Computed values

At the HSE06 level, LaSnBO5 (P31) shows a theoretical least direct gap of 4.67 eV, a theoretical band gap with spin-orbit coupling of 4.55 eV, a density of 5.67 g/cm³ and an energy above competing phases of 137 meV/atom.
At the harmonic phonons in HSE06 (as a correction to r2SCAN's, with PBEsol+U's Born charges) level, rhombohedral FeLaO3 (R-3c, no. 167) shows a highest phonon at Γ without the LO shift by HSE06 of 701 cm⁻¹, a most imaginary phonon (negative, or 0 if there is none) by HSE06 of -34 cm⁻¹, a lowest optical phonon at Γ (negative if imaginary) by HSE06 of -34 cm⁻¹, a lowest phonon among the waves that double the cell (negative if imaginary) by HSE06 of 49 cm⁻¹ and a top of the phonon spectrum by HSE06 of 701 cm⁻¹. In the lab, FeLaO3 (Pnma) shows a highest zone-centre phonon of 642 cm⁻¹ (at 80 K, by Raman scattering, on a powder).
According to r2SCAN, 4H-ZnS (P63mc) has a formation energy of -0.98 eV/atom. When ZnS (F-43m) is measured, the formation enthalpy is -205.98 kJ/mol, or -1.0674 eV/atom (298 K, more stable of two crystalline forms).
According to r2SCAN, Zr2CS (R-3m, no. 166) has a bulk modulus of 165 GPa. In the lab, Zr2CS (P63/mmc) shows a bulk modulus of 186 GPa (powder, 295 K, synchrotron XRD in a diamond anvil cell to 46 GPa).
According to r2SCAN0, Al2ZnO4 (R-3, no. 148) has a theoretical least direct gap of 6.59 eV, a density of 3.65 g/cm³ and an energy above competing phases of 74 meV/atom. As measured, Al2ZnO4 (gahnite, Fd-3m) has a density of 4.55 g/cm³.
At the r2SCAN's bands fitted to HSE06's (with spin-orbit coupling) level, CuAlSeS (I212121) shows a band gap of the bands used, in HSE06 with spin-orbit coupling of 2.61 eV.
At the MPB, on r2SCAN+rVV10 with the gap of HSE06 level, wurtzite GaAs shows a least pitch of two waveguides at 1550 nm of 1084 nm.
According to r2SCAN, Al2Ba3Ge3 (Cmcm, no. 63) has a shear modulus of 22 GPa and a Young's modulus of 54 GPa.